Computed values

Formula & Space group & System & Theory & Remark & Result & lab value \\
\hline
B2S3 & R3 & - & DFT-r2SCAN & - & net spin moment 0.00 Bohr magnetons per atom & - \\
CuNiPd3Se4 & P21 & - & DFT-r2SCAN & - & net spin moment 0.00 Bohr magnetons per atom & - \\
ScZrPt2GeAs & P21/m, no. 11 & - & r2SCAN+D4 & - & ΔEf -1.13 eV/atom & - \\
Y2Ru2O7 & Fd-3m, no. 227 & - & DFT-r2SCAN & - & mean atomic volume 11.9 Å3/atom & - \\
Sn2C & P-3m1 & - & DFT-r2SCAN & - & mean atomic volume 20.9 Å3/atom & - \\
Nb3N2 & Immm, no. 71 & - & DFT-r2SCAN & - & net spin moment 0.00 Bohr magnetons per atom & - \\
Ni6O7 & P-1, no. 2 & - & r2SCAN+U & - & G 85 GPa; Young modulus 220 GPa & - \\
PdTe4 & P-3m1 & - & r2SCAN+rVV10 & - & ρ 7.54 g/cc; energy above the convex hull of competing phases 44 meV per atom; cohesive energy per atom 3.06 eV/atom; electronic DOS g(EF) 0.54 per eV per atom & - \\
ScW2Ge & Pmma, no. 51 & - & DFT-r2SCAN & - & net spin moment 0.00 Bohr magnetons per atom & - \\
Mn5SiO12 & Cmmm, no. 65 & - & DFT-r2SCAN & - & mean atomic volume 8.9 Å3/atom & - \\
LiCuPO4 & P21/c & - & DFT-HSE06 & - & maximum atomic magnetic moment μ_max 0.79 Bohr magnetons; net magnetization 0.00 T; energetic preference for ferromagnetism over the lowest-lying alternative ordering -2.4 meV per magnetic atom & - \\
Ba2Ru2ZnSb4 & P2/m, no. 10 & - & DFT-r2SCAN & - & mean atomic volume 27.0 Å3/atom & - \\
LaFe3O6 & C2 & (011) surface & DFT-r2SCAN & perhaps lowered by a distortion & specific surface energy 0.84 J m⁻² & - \\
Ni2Pd3 & I4/mmm, no. 139 & double counting: fixed, bands: pbesol, kelvin: 600 & PBEsol+DMFT at 600 K with a fixed double counting, paramagnetic & - & DMFT spectral gap in the paramagnetic state 0.0 eV; ratio of the DMFT effective mass to the band mass 2.07; linear specific-heat coefficient γ (DMFT, per f.u.) 67.6 mJ/(mol K²); maximum persistent local moment μ_loc (one Cartesian component, paramagnetic DMFT) 0.62 Bohr magnetons; maximum DMFT instantaneous local moment √⟨m_z²⟩ 1.08 Bohr magnetons & - \\
Ta3Pt4C & R-3 & - & DFT-r2SCAN & - & mean atomic volume 15.0 Å3/atom & - \\
Cr2Ge3O10 & Cm, no. 8 & - & r2SCAN+rVV10 & - & G 132 GPa; Young modulus 337 GPa & - \\
Al3O4(OH) & Cc & - & DFT-r2SCAN & - & ρ 3.82 g/cc; energy above the convex hull of competing phases 36 meV per atom; cohesive energy per atom 5.95 eV/atom & - \\
MgSb2S4 & Pbam, no. 55 & - & DFT-HSE06 & - & theoretical E_gap 1.89 eV & - \\
MgAlON & P4/mmm, no. 123 & - & DFT-r2SCAN & - & ρ 3.86 g/cc; energy above the convex hull of competing phases 196 meV per atom; cohesive energy per atom 5.34 eV/atom & - \\
MoN & Pm-3m, no. 221 & - & DFT-r2SCAN & - & mean atomic volume 11.4 Å3/atom & MoN (P63mc): volume = 10.01 Å³/atom (diffraction) \\
CuSe4S2Br2 & P-1 & - & r2SCAN+rVV10 & - & ΔEf -0.11 eV/atom & - \\
GaAlS3 & Cc, no. 9 & - & DFT-r2SCAN & - & ρ 2.92 g/cc; energy above the convex hull of competing phases 10 meV per atom; cohesive energy per atom 4.08 eV/atom & - \\
AlMo3O6 & C2/m, no. 12 & - & DFT-r2SCAN & - & maximum atomic magnetic moment μ_max 1.06 Bohr magnetons; net magnetization 0.00 T; energetic preference for ferromagnetism over the lowest-lying alternative ordering -1 meV per magnetic atom & - \\
Sr2FeO3F & P4/nmm, no. 129 & - & r2SCAN+U & - & ΔEf -2.91 eV/atom & - \\
SrGa2Sn3 & Pmn21 & - & DFT-r2SCAN & - & mean atomic volume 27.8 Å3/atom & - \\
Cu3FeGaRh3O9 & P3m1, no. 156 & - & r2SCAN+U & - & stabilisation energy of spiral magnetic order with respect to the lowest-energy collinear order 21.6 meV per magnetic atom; spin-spiral rotation angle per unit length 768 ° per nm; spin-spiral period 5 Å; deviation from collinearity of the nearest mutually rotated spins in the spin spiral 60 deg & - \\
Cu5GaO4 & P21/m, no. 11 & - & DFT-r2SCAN & - & mean atomic volume 11.2 Å3/atom & - \\
FeRh3Bi8 & Cm & - & r2SCAN+rVV10 & - & net spin moment 0.00 Bohr magnetons per atom & - \\
hexagonal FeSn & - & double counting: fixed, bands: pbesol, kelvin: 600 & PBEsol+DMFT at 600 K with a fixed double counting, paramagnetic & - & DMFT spectral gap in the paramagnetic state 0.0 eV; ratio of the DMFT effective mass to the band mass 4.00; linear specific-heat coefficient γ (DMFT, per f.u.) 77.3 mJ/(mol K²); maximum persistent local moment μ_loc (one Cartesian component, paramagnetic DMFT) 1.60 Bohr magnetons; maximum DMFT instantaneous local moment √⟨m_z²⟩ 2.21 Bohr magnetons & FeSn (P6/mmm): band gap = 0 eV (metallic, no gap) \\
NaFeAlH6 & F-43m, no. 216 & - & DFT-HSE06 & - & theoretical E_gap 3.03 eV & - \\
Zn3NiS5 & Pmn21 & - & r2SCAN+rVV10 & - & ΔEf -0.77 eV/atom & - \\
Cu20Zn3Be7O40 & P3m1, no. 156 & - & DFT-r2SCAN & - & G 85 GPa; Young modulus 223 GPa & - \\